BEEF-vdW, with its ensemble's spread run on tetragonal Zr2Ag (space group I4/mmm) finished: formation energy per atom = -0.09 eV per atom
LDA run on tetragonal SrFe2As2 (space group I4/mmm) (remark: the same as without the splitting, since it is a metal in LDA) finished: NAC-corrected ω_max at Γ = 338 cm-1
PBE+D3 run on triclinic CuWO4 (space group P-1) finished: single-crystal elastic constant C33 = 175 GPa, single-crystal elastic constant C44 = 70.0 GPa, single-crystal elastic constant C66 = 68.9 GPa
HSE06 run on A15 Ti3Ir (space group Pm-3n) finished: net magnetic moment μ = 0.32 μ_B/atom
LAK run on tetragonal LuNi2B2C (space group I4/mmm) finished: bulk elastic modulus = 195 GPa
r2SCAN run on NiNb2O6 (space group Pbcn) finished: unit cell dimension a = 14.033 Å, b-axis lattice constant = 5.685 Å; vs experiment: a = 14.022, b = 5.675, c = 5.015 Å (diffraction, on the paper's own axes)
vdW-DF3-opt2 run on sphene (CaTiSiO5) (space group C2/c) finished: single-crystal elastic constant C33 = 244 GPa, single-crystal elastic constant C44 = 49.1 GPa, single-crystal elastic constant C66 = 63.3 GPa
PET-OMATPES (a learned potential that was trained on r2SCAN), at its own relaxed structure and not DFT's run on antimonselite (Sb2Se3) finished: cell volume per atom = 29.0 Å3/atom; vs experiment: volume 26.92 Å³/atom (diffraction)